We ran r2SCAN on ScPdZn (space group No. 63) and found that its resistivity at 300 K of a square wire 8 nm wide in r2SCAN is 23.1 μΩ cm.
We ran r2SCAN+rVV10 on weberite-type Na2Te2O7 and found that its magnetic moment is 0.00 μB/atom.
When SrCa2Mg6N6 (space group No. 164) is calculated with r2SCAN, the formation energy is -0.94 eV/atom.
When LiAgV2O6 (space group No. 146) is calculated with r2SCAN+D4, the volume is 10.4 Å³/atom.
When Cs2CdTiSe4 (space group No. 44) is calculated with HSE06, the calculated least direct gap is 2.98 eV.
We ran r2SCAN, of the electrons alone, at long wavelengths on RuAsP (space group No. 31) and found that its refractive index is 4.330 and its birefringence is 0.545.
We ran HSE06 on Tl2HfAs2O6 (space group No. 166) and found that its calculated least direct gap is 3.74 eV and its density is 7.09 g/cm³.
When Mo2P3 (space group No. 187) is calculated with r2SCAN, the density is 6.07 g/cm³, the energy above competing phases is 10 meV/atom, the cohesive energy is 4.89 eV/atom and the states at Fermi level is 0.18 per eV per atom.
When NaZnNi2O4 (space group No. 12) is calculated with a learned potential, on a structure that the potential relaxed and DFT didn't, the volume by a learned potential, on a structure that it relaxed and DFT didn't is 9.42 Å³ per atom, the formation energy by a learned potential, on a structure that it relaxed and DFT didn't is -1.422 eV per atom and the energy above rivals by a learned potential, on a structure that it relaxed and DFT didn't is 37 meV per atom.
When PaNS (space group P4/nmm) is calculated with r2SCAN+D4, the density-of-states mass of the electrons is 0.91 mₑ, the electrons' least distance to the next band, among the states near their edge is 0.56 eV, the electron mass in the lightest direction is 0.70 mₑ, the electron mass in the heaviest direction is 1.71 mₑ, the electrons' distance to the next band at their edge is 0.66 eV and the density-of-states mass of the holes is 0.47 mₑ.
We ran r2SCAN+rVV10 on LiF2 (space group No. 12) and found that its static dielectric constant is 6.7.
When chalcopyrite lithium indium telluride is calculated with r2SCAN+rVV10, the static dielectric constant is 9.1. Experimentally, it has a static permittivity of 7.9 (tetragonal).
We ran r2SCAN on L12 TmAl3 and found that its volume is 18.4 Å³/atom.
We ran r2SCAN+rVV10 on ordered GeTe0.5Se0.5 (space group No. 186) and found that its formation energy is -0.14 eV/atom.
When TmAgGe2S4 (space group No. 8) is calculated with r2SCAN+rVV10, the density is 5.53 g/cm³.
When arsenolite (arsenic trioxide) is calculated with r2SCAN, the electronic permittivity is 2.95, the lowest optical vibration at Γ is 70 cm⁻¹, the highest vibration at Γ, with the longitudinal shift is 844 cm⁻¹ and the mean frequency of the polar vibrations is 373 cm⁻¹.
When CaNi2P2 (space group No. 139) is calculated with PBEsol, the resistivity at 300 K of a square wire 8 nm wide is 18.6 μΩ cm.
When perovskite calcium titanate (space group No. 62) is calculated with r2SCAN+U, the density is 4.04 g/cm³ and the energy above competing phases is -31 meV/atom. Measurements on it find a density of 3.98 g/cm³ (298 K).
We ran r2SCAN+rVV10 on BaCu2Si (space group No. 194) and found that its magnetic moment is 0.00 μB/atom.
We ran PBEsol on CsThS2 (space group No. 166) and found that its volume is 29.2 Å³/atom.
We ran r2SCAN+rVV10 on Be(BF4)F (space group No. 24) and found that its density is 2.11 g/cm³, its energy above competing phases is 29 meV/atom and its cohesive energy is 5.29 eV/atom.
When CaGa2P2 (space group P63/mmc) is calculated with HSE06, the calculated least direct gap is 1.58 eV.
When Li2Br3(ClO4) (space group No. 3) is calculated with r2SCAN, the electronic permittivity is 2.81.
We ran optB86b-vdW on NaBaP (space group No. 189) and found that its volume is 27.8 Å³/atom. As measured, NaBaP (P-62m) has a volume of 28.37 Å³/atom (diffraction).
When Ca3Mg (space group Pm-3m) is calculated with r2SCAN+rVV10, the density is 1.65 g/cm³, the energy above competing phases is 41 meV/atom, the cohesive energy is 2.12 eV/atom and the states at Fermi level is 1.07 per eV per atom.
When BeGeB2O5 (space group No. 14) is calculated with a learned potential, on a structure that the potential relaxed and DFT didn't, the volume by a learned potential, on a structure that it relaxed and DFT didn't is 10.04 Å³ per atom, the formation energy by a learned potential, on a structure that it relaxed and DFT didn't is -2.475 eV per atom and the energy above rivals by a learned potential, on a structure that it relaxed and DFT didn't is 61 meV per atom.
When RbAgTe (space group Pmma) is calculated with r2SCAN+rVV10, the formation energy is -0.68 eV/atom.
We ran r2SCAN on PrRuBN (space group No. 129) and found that its volume is 13.7 Å³/atom.
When MgBeC (space group No. 194) is calculated with r2SCAN, the volume is 9.5 Å³/atom.
We ran r2SCAN+rVV10 on LuCoRh2B2 (space group No. 65) and found that its density is 10.72 g/cm³, its energy above competing phases is 32 meV/atom, its cohesive energy is 6.30 eV/atom and its states at Fermi level is 0.38 per eV per atom.
When Na2CaB2O5 (space group No. 5) is calculated with r2SCAN, the static dielectric constant is 6.1.
When ZnMoN2 (space group No. 186) (carriers: both) is calculated with HSE06 with spin-orbit coupling where it matters, the electron effective mass is 0.58 m_e.